First-principles data

According to PBEsol, orthorhombic ruthenium diboride (+0.75% shear strain between [001] and [100]) has a calculated band gap of 0.00 eV. Measurements on unstrained RuB2 (Pmmn) find a band gap of 0 eV (a metal, no gap).